DFT-PBEsol predicts that the (100) surface of Nb₅V₂ (space group C2/m) (4.6 Å film) has an average DOS within approximately ±0.2 eV of the Fermi level of 1.090 states/eV per atom.
DFT-r2SCAN gives CaPd₂Ge₂ (space group I4/mmm) an average DOS within approximately ±0.4 eV of the Fermi level of 0.480 states/eV per atom.
MS2 predicts that the (110) surface of AlN (space group F-43m) (9.3 Å film) (remark: doubtful: it includes the strain energy of another functional's geometry) has a γ_surf of 2.51 J/m².
DFT-PBE predicts that YNiRh4 (space group Cmmm) (remark: doubtful: the cell and its end members may not have kept one structure) has a ΔE_mix vs. P6/mmm YNi₅ and P6/mmm YRh₅ of -13.19 meV per atom.
DFT-PBE gives a neutral vacancy on the Si sublattice (VSi) (site 2 of 5) in CSi₇ (space group Amm2) (32-atom cell) an average outward relaxation of the first-neighbor shell around the defect of -0.500 Å and a maximum host-atom displacement of 1.698 Å.
PBE+D3(BJ) gives the (100) surface of In₂AlSb₃ (space group I4̄m2) (9.1 Å film) (remark: doubtful: it includes the strain energy of another functional's geometry) a γ_surf of 0.62 J/m².
DFT-r2SCAN gives SiO₂ (space group P1) a computed widest band gap in the vicinity of the Fermi level of 6.460 eV and a computed HOMO-LUMO gap of 6.460 eV. Experimentally, SiO2 (amorphous) has a band gap of 8.9 eV (approximate).
DFT-PBE gives Se on the Te site (SeTe) in zincblende BeTe (1 in 16) (remark: doubtful: it includes the strain energy of another functional's geometry) a substitution energy of -0.65 eV.
DFT-r2SCAN gives a two-dimensional (2D) nanosheet of 6R-TaSe₂ (space group R3m) (1 layer) a workfunction of 4.72 eV. Measurements on TaSe2 (P63/mmc) find a work function of 5.5 eV (film, 4 layers, in-situ ultraviolet photoemission).
DFT-PBEsol gives a neutral S vacancy in galena (PbS) (space group Fm-3m) (32-atom cell, Pb-rich) (remark: doubtful: it includes the strain energy of another functional's geometry) an E_form of 1.17 eV.
r2SCAN+D3(BJ) predicts that a two-dimensional (2D) nanosheet of BiSbSe₃ (space group R3m) (2 layers) (remark: doubtful) has an E_vac − E_VBM of 5.46 eV.
PET-MAD-S 1.6 (machine-learned potential) gives the (110) surface of TaNbWC₃ (space group I4mm) (6.6 Å film) a γ_surf of 1.23 J/m².
DFT-r2SCAN predicts that Zn on the Al site (ZnAl) in GaAlO₃ (space group R32) (12.5% Zn) has a unit cell dimension a of 4.903 Å, a c of 13.28 Å, an average bond length at the dopant site (6 nearest neighbors) of 2.046 Å and a ΔV_atom/V_atom of 1.317 %.
DFT-PBEsol gives SnSiO₄ (space group I4̄) a unit cell dimension a of 5.252 Å, a c of 7.740 Å, a density of 3.279 g/cm^3, a nearest-neighbor distance averaged over all atoms of 1.692 Å and a min. internuclear distance of 1.643 Å.
DFT-PBEsol predicts that a neutral Se-on-Cu antisite defect (SeCu) in CuZnSe₂ (space group R3m) (28-atom cell) has an average outward relaxation of the first-neighbor shell around the defect of 0.216 Å and a maximum host-atom displacement of 0.244 Å.
DFT-PBE predicts that the (110) surface of CdTe (11.3 Å film) has an E_vac − E_VBM of 5.28 eV. Experimentally, it has an ionisation energy of 5.78 eV ((110) face, photothreshold).